Simulation summary

| Compound | Space group | Functional | Remark | Result | experiment |
|---|---|---|---|---|---|
| Gd3RuO6 | P21/c | r²SCAN | the magnetic order is undecided | largest atomic magnetic moment 6.85 Bohr magnetons; J_s 0.71 T; energy advantage of parallel spin alignment over the best alternative arrangement -3 meV per magnetic atom | - |
| CoCuRbO2 | P2/c, #13 | r2SCAN+U | - | largest atomic magnetic moment 2.45 Bohr magnetons; J_s 0.00 T; energy advantage of parallel spin alignment over the best alternative arrangement -29 meV per magnetic atom | - |
| NbGaTe3 | Cmc21, #36 | r2SCAN+rVV10 | the magnetic order is undecided | largest atomic magnetic moment 0.54 Bohr magnetons; J_s 0.04 T; energy advantage of parallel spin alignment over the best alternative arrangement 0.0 meV per magnetic atom | - |
| BiCo2Hf | Pmma, #51 | r2SCAN+rVV10 | the magnetic order is undecided | largest atomic magnetic moment 1.75 Bohr magnetons; J_s 0.36 T; magnitude of the spin polarisation P at the Fermi energy 36 %; energy advantage of parallel spin alignment over the best alternative arrangement 0.0 meV per magnetic atom | - |
| RuBa3O5 | P4/ncc, #130 | r²SCAN | - | largest atomic magnetic moment 0.89 Bohr magnetons; J_s 0.00 T; energy advantage of parallel spin alignment over the best alternative arrangement -21 meV per magnetic atom | - |
| Ti5O8 | P1, #1 | HSE | - | largest atomic magnetic moment 0.60 Bohr magnetons; J_s 0.00 T | - |
| VCo2O5 | C2/c, #15 | r2SCAN+U | - | largest atomic magnetic moment 2.90 Bohr magnetons; J_s 0.00 T | - |
| TiScCa3O6 | R-3c, #167 | r²SCAN | - | largest atomic magnetic moment 0.39 Bohr magnetons; J_s 0.00 T; energy advantage of parallel spin alignment over the best alternative arrangement -62 meV per magnetic atom | - |
| BeAu5VSb3 | Cm, #8 | r2SCAN+rVV10 | - | largest atomic magnetic moment 2.19 Bohr magnetons; magnitude of the spin polarisation P at the Fermi energy 1 %; energy advantage of parallel spin alignment over the best alternative arrangement -166 meV per magnetic atom | - |
| V2ZnSn2 | Pcc2 | r²SCAN | - | largest atomic magnetic moment 2.08 Bohr magnetons; J_s 0.00 T; magnitude of the spin polarisation P at the Fermi energy 0.00 % | - |
| V2P (divanadium phosphide) | Amm2, #38 | r²SCAN | - | largest atomic magnetic moment 0.33 Bohr magnetons; J_s 0.00 T; magnitude of the spin polarisation P at the Fermi energy 2 % | - |
| WMnSr2O6 | P21/c, #14 | HSE | - | largest atomic magnetic moment 4.22 Bohr magnetons; J_s 0.00 T; energy advantage of parallel spin alignment over the best alternative arrangement -9 meV per magnetic atom | ordered moment 4.54 μB (for Mn, 2.4 K, neutron powder diffraction) |
| monoclinic TiO | C2/m | r2SCAN+U | - | largest atomic magnetic moment 0.75 Bohr magnetons; J_s 0.00 T; magnitude of the spin polarisation P at the Fermi energy 0.00 % | - |
| LiFeAsO4 (lithium iron arsenate) | Pc, #7 | r2SCAN+U | the magnetic order is undecided | largest atomic magnetic moment 3.37 Bohr magnetons; J_s 0.00 T; energy advantage of parallel spin alignment over the best alternative arrangement 0.0 meV per magnetic atom | - |
| Hf31CrN16 | Pm, #6 | r²SCAN | - | largest atomic magnetic moment 2.42 Bohr magnetons; J_s 0.00 T; magnitude of the spin polarisation P at the Fermi energy 0.00 %; energy advantage of parallel spin alignment over the best alternative arrangement -47 meV per magnetic atom | - |
| Sc3NiO6 | P-1, #2 | HSE | the magnetic order is undecided | largest atomic magnetic moment 0.89 Bohr magnetons; J_s 0.10 T; energy advantage of parallel spin alignment over the best alternative arrangement 0.0 meV per magnetic atom | - |
| RuLaF7 | P212121, #19 | r2SCAN+rVV10 | the magnetic order is undecided | largest atomic magnetic moment 1.13 Bohr magnetons; J_s 0.00 T; energy advantage of parallel spin alignment over the best alternative arrangement 0.0 meV per magnetic atom | - |
| CoSr4N3 | C2/m, #12 | r²SCAN | the magnetic order is undecided | largest atomic magnetic moment 1.87 Bohr magnetons; J_s 0.00 T; magnitude of the spin polarisation P at the Fermi energy 0.00 %; energy advantage of parallel spin alignment over the best alternative arrangement -3 meV per magnetic atom | - |
| VNb4N6 | P-6c2, #188 | r²SCAN | - | largest atomic magnetic moment 1.12 Bohr magnetons; J_s 0.11 T; magnitude of the spin polarisation P at the Fermi energy 69 %; energy advantage of parallel spin alignment over the best alternative arrangement 19 meV per magnetic atom | - |
| Cu2Nd2SrO6 | I4/mmm, #139 | r²SCAN | 4f moments left out | largest atomic magnetic moment 0.49 Bohr magnetons; J_s 0.00 T; energy advantage of parallel spin alignment over the best alternative arrangement -73 meV per magnetic atom | - |
| Ni4Li10GeO11 | P-1, #2 | r2SCAN+U | the magnetic order is undecided | largest atomic magnetic moment 1.68 Bohr magnetons; J_s 0.00 T; energy advantage of parallel spin alignment over the best alternative arrangement -7 meV per magnetic atom | - |
| Ga3Mn3Mg4 | Cmmm, #65 | r²SCAN | - | largest atomic magnetic moment 3.58 Bohr magnetons; J_s 0.00 T; magnitude of the spin polarisation P at the Fermi energy 0.00 %; energy advantage of parallel spin alignment over the best alternative arrangement -42 meV per magnetic atom | - |
| FePd2Be3 | P4/mmm | LDA | the magnetic order is undecided | largest atomic magnetic moment 1.05 Bohr magnetons; J_s 0.00 T; magnitude of the spin polarisation P at the Fermi energy 0.00 %; energy advantage of parallel spin alignment over the best alternative arrangement -2 meV per magnetic atom | - |
| Ni3V5Hf2 | Pmma, #51 | r²SCAN | - | largest atomic magnetic moment 0.57 Bohr magnetons; J_s 0.01 T; magnitude of the spin polarisation P at the Fermi energy 1 % | - |
| NbMn2Rh3 | P-6m2 | r²SCAN | - | largest atomic magnetic moment 3.84 Bohr magnetons; J_s 0.00 T; magnitude of the spin polarisation P at the Fermi energy 0.00 %; energy advantage of parallel spin alignment over the best alternative arrangement -230 meV per magnetic atom | - |
| Ni3VO5 | P21/m | r2SCAN+U | - | largest atomic magnetic moment 1.69 Bohr magnetons; J_s 0.00 T; energy advantage of parallel spin alignment over the best alternative arrangement -56 meV per magnetic atom | - |
| Fe6BP2 | P-62m | revTPSS | - | largest atomic magnetic moment 2.14 Bohr magnetons; J_s 1.45 T; magnitude of the spin polarisation P at the Fermi energy 77 %; energy advantage of parallel spin alignment over the best alternative arrangement 64 meV per magnetic atom | - |
| Fe11O16 | Pm | r2SCAN+U | - | largest atomic magnetic moment 3.92 Bohr magnetons; J_s 0.93 T; energy advantage of parallel spin alignment over the best alternative arrangement -175 meV per magnetic atom | - |
| FeO3 | Im-3, #204 | r²SCAN | - | largest atomic magnetic moment 3.66 Bohr magnetons; J_s 0.00 T; energy advantage of parallel spin alignment over the best alternative arrangement -242 meV per magnetic atom | - |
| Fe3O4 (iron(II,III) oxide) | I212121, #24 | r2SCAN+U | - | largest atomic magnetic moment 3.93 Bohr magnetons; J_s 0.62 T; energy advantage of parallel spin alignment over the best alternative arrangement -178 meV per magnetic atom | Fe3O4 (Fd-3m): ordered moment 4 μB (powder, for Fe, 298 K, A (tetrahedral) site, room temperature uncertain), saturation magnetisation 0.603 T (bulk value) |
| ZnPdIrRuNiY | Pm, #6 | r²SCAN | the magnetic order is undecided | largest atomic magnetic moment 0.73 Bohr magnetons; J_s 0.00 T; magnitude of the spin polarisation P at the Fermi energy 0.00 %; energy advantage of parallel spin alignment over the best alternative arrangement -3 meV per magnetic atom | - |
| Al3GaNi2O8 | P4122, #91 | r²SCAN | - | largest atomic magnetic moment 1.63 Bohr magnetons; J_s 0.00 T; energy advantage of parallel spin alignment over the best alternative arrangement -5 meV per magnetic atom | - |